Within DFT (LDA), CaHfN$_2$ (space group P4/nmm, tetragonal) (remark: doubtful) is found to have an electron effective mass of 0.33 electron masses.

YCuO$_3$ (space group Pm$\bar{3}$m, cubic) was studied in SevenNet-0 (machine-learned potential), where its formation energy equals -1.83 eV per atom.

Within OFR2, TlTaF6 (space group R-3m) is found to have a hole mass (harmonic mean over directions) of 1.563 m_e.

Within DFT-PBEsol, HgCd$_2$S$_2$Se (space group I4mm, tetragonal) is found to have a formation energy of -0.34 eV per atom.

Nb2Co3Al (space group P4/mmm) was studied in PBEsol+SOC, where its density of states within about 0.2 eV of the Fermi level equals 0.892 states/eV per atom.

Within hybrid DFT (HSE06), InSnP (space group I4mm, tetragonal) is found to have a theoretical band gap of 0.00 eV.

Cd$_4$MnS$_4$Se (space group I$\bar{4}$, tetragonal) (spins antiparallel between neighbouring (110) planes) was studied in N12 (remark: doubtful: it includes the strain energy of another functional's geometry), where its energy relative to the ferromagnetic start equals -7.97 meV per Mn atom.

Within DFT (r2SCAN), ScAgHfSe4 (space group Imma) is found to have a theoretical band gap of 0.65 eV.

Within HSE06+D3(BJ), HfPt$_2$S$_3$Se$_3$ (space group P3m1, trigonal) is found to have a theoretical band gap of 0.89 eV.

Within hybrid DFT (HSE06), tetragonal NaGaTe2 (space group #115) is found to have a theoretical smallest direct gap of 1.210 eV and a median energy of the optical transitions of 5.348 eV.

monoclinic Cu2SiS3 (space group Cc) (at 5 GPa) was studied in DFT (r2SCAN), where its volume equals 16.6 Å³ per atom.

Within MS-PBEl, W$_2$VTe$_4$Se$_2$ (space group P3m1, trigonal) (remark: doubtful: it includes the strain energy of another functional's geometry) is found to have a formation energy of -0.27 eV per atom.

Hg$_3$STe$_2$ (space group Imm2, orthorhombic) was studied in Stillinger-Weber (force field) (remark: without LO-TO splitting), where its highest zone-center phonon equals 329 cm⁻¹.

Within AM05, CaScAg$_2$Ge$_2$ (space group P$\bar{3}$m1, trigonal) is found to have a density of states within about 0.2 eV of the Fermi level of 0.421 states/eV per atom.

MgZn2F6 (space group P-31m) was studied in DFT-PBEsol, where its lattice constant a equals 5.108 Å, its lattice constant c equals 4.454 Å, its density equals 4.440 g/cm³ and its mean distance to the nearest neighbour equals 2.027 Å.

MoAsP (space group P2/c, monoclinic) was studied in DFT-PBEsol, where its formation energy equals -0.45 eV per atom.

Within DFT-PBEsol, Hf3GaC (space group Pm-3m) is found to have a formation energy of -0.54 eV per atom.

Within DFT-PBEsol, TaNb5C6 (space group R32) (-1% biaxial strain in the (0001) plane) is found to have a theoretical band gap of 0.00 eV.

Within DD-r²SCANH, C$_2$H$_4$Sb$_4$ (space group Cc, monoclinic) is found to have a theoretical band gap of 1.76 eV.

As measured, HfCoGa2 (I4mm) has a volume of 15.17 Å³/atom (diffraction). Within PET-OMat-S (machine-learned potential), HfCoGa2 (space group Cmcm) is found to have a volume of 15.3 Å³ per atom.

Cd2Hg3S2Te3 (space group Cm) was studied in BEEF-vdW, where its formation energy equals -0.23 eV per atom.

Within hybrid DFT (HSE06), Sc$_2$In$_3$YN$_6$ (space group P3m1, trigonal) is found to have a theoretical band gap of 2.39 eV.

Within PET-OMat-S (machine-learned potential), CdSnCl$_6$ (space group R$\bar{3}$, rhombohedral) is found to have a bulk modulus of 19 GPa.

Within DFT (r2SCAN), Zn2InSb2 (space group I4/mmm) (-2.4% biaxial strain in the (110) plane) is found to have a lattice constant a of 4.064 Å, a lattice constant c of 15.14 Å, a density of 6.504 g/cm³, a mean distance to the nearest neighbour of 2.862 Å, a shortest distance from Sb to its first shell of neighbours of 2.723 Å and a longest distance from Sb to its first shell of neighbours of 2.723 Å.